Calculated properties

[GGA-PBEsol] InGaSe3 (space group Cc): bulk modulus = 27 GPa
[PET-OMat-S (machine-learned potential)] orthorhombic ReMoB₂ (space group Amm2) (remark: without LO-TO splitting): top optical phonon = 711 cm-1
[BEEF-vdW] CaZnLaAg (space group P4mm): volume = 27 Å³/atom
[r²SCAN] Rb2MnI4 (space group I4/mmm), -1.5% biaxial strain in the (001) plane: volume = 43 Å³/atom
[TASK] trigonal CsNaMoCl₆ (space group P312), -2.4% isotropic strain within the (0001) plane: largest spin moment on one atom = 1.852 μB
[optB88-vdW] monoclinic SnGeSeTe (space group P2₁/m) (remark: without LO-TO splitting): top optical phonon = 190 cm-1
[GGA-PBEsol] orthorhombic B₄P₂AsSb (space group Pmm2), external pressure of 10 GPa (remark: without LO-TO splitting): top optical phonon = 791 cm-1
[MS-B86bl] rhombohedral Y₂ZnTiO₆ (space group R3̄): mean electron mass = 1.98 m_e
[GGA-PBEsol] monoclinic PbGe₃O₈ (space group P2/m): hole mass (harmonic mean over directions) = 1.752 m_e, shear modulus (Hill average) = 96.88 GPa, Young's modulus (Hill average) = 248.8 GPa, Poisson's ratio (Hill average) = 0.284, longitudinal speed of sound in a polycrystal = 6.644 km/s
[HSE] tetragonal Fe₄HfSi₃ (space group P4/mmm) (remark: without LO-TO splitting): top optical phonon = 471 cm-1
[GGA-PBEsol] TiNb5Sb2 (space group P-4m2) (remark: without LO-TO splitting): top optical phonon = 231 cm-1
[HSE12s] LuPdCuSn (space group F-43m): elastic constant C44 = 51.32 GPa, Poisson's ratio (Hill average) = 0.362, longitudinal speed of sound in a polycrystal = 3.782 km/s, transverse speed of sound in a polycrystal = 1.761 km/s, elastic Debye temperature = 224.2 K
[r²SCAN] cassiterite (stannic oxide): shear modulus (Hill average) = 98.08 GPa, Young's modulus (Hill average) = 254.2 GPa, elastic constant C11 = 255.2 GPa, elastic constant C12 = 175.9 GPa, elastic constant C13 = 151.0 GPa, elastic constant C33 = 437.0 GPa; vs lab value: shear modulus = 101.67 GPa (rutile, 298 K, Hill average from single-crystal constants, ultrasonic pulse), Young's modulus = 263 GPa (298 K), C11 = 262 GPa (single crystal, ultrasonic pulse superposition), C12 = 177.2 GPa (cassiterite (rutile structure), 298 K), C13 = 155.5 GPa (cassiterite (rutile structure), 298 K), C33 = 449 GPa (single crystal, ultrasonic pulse superposition)
[vdW-DF-cx] Ga2AlN2As (space group P3m1): energy of formation = -0.4 eV/atom
[CHGNet 0.3.0 (machine-learned potential)] NbSnO4 (space group P213): volume = 18 Å³/atom
[HSE06+D3(BJ)] Zr2SSeTe2 (space group P3m1), at 0.5 GPa: density of states within about 0.2 eV of the Fermi level = 0.123 states/eV per atom
[GGA-PBEsol] hexagonal CaZnGe (space group P6₃/mmc): lowest optical phonon at the zone centre (negative if imaginary) = 38.25 cm⁻¹
[GGA-PBEsol] orthorhombic Al₃PAs₂ (space group Imm2): lowest optical phonon at the zone centre (negative if imaginary) = 91.90 cm⁻¹, mean electronic relative permittivity = 9.139, mean lattice thermal conductivity at 300 K = 43.67 W/(m K), mean lattice thermal conductivity at 300 K with a single isotope of each element = 43.67 W/(m K), long-wavelength refractive index (mean over directions) = 3.023
[HSE] LuRu3B (space group Pm-3m): volume = 14 Å³/atom
[PET-OMAD-S (machine-learned potential)] Ga8P7As (space group R3m): volume = 20 Å³/atom
[r²SCAN] YTiB4 (space group P6/mmm): density of states within about 0.2 eV of the Fermi level = 0.246 states/eV per atom, Drude plasma energy (mean over directions) = 5.390 eV, Drude plasma energy (in the basal plane) = 5.683 eV, Drude plasma energy (along c) = 4.750 eV, resistivity times mean free path, ρλ (mean over directions) = 11.56 10⁻¹⁶ Ω m², resistivity times mean free path, ρλ (in the basal plane) = 10.47 10⁻¹⁶ Ω m²
[GGA-PBEsol] cubic LaAgGaIn (space group F4̄3m): longitudinal speed of sound in a polycrystal = 3.465 km/s, transverse speed of sound in a polycrystal = 1.565 km/s, elastic Debye temperature = 186.5 K
[r²SCAN] orthorhombic Ba₃SrHf₄O₁₂ (space group Amm2), +3.6% isotropic strain within the (001) plane (remark: doubtful): energy relative to the unstrained cell = 35.79 meV/atom, mean in-plane stress, positive in tension = 10.71 GPa
[LDA] tetragonal V₄Au (space group I4/m): calculated band gap = 0.0 eV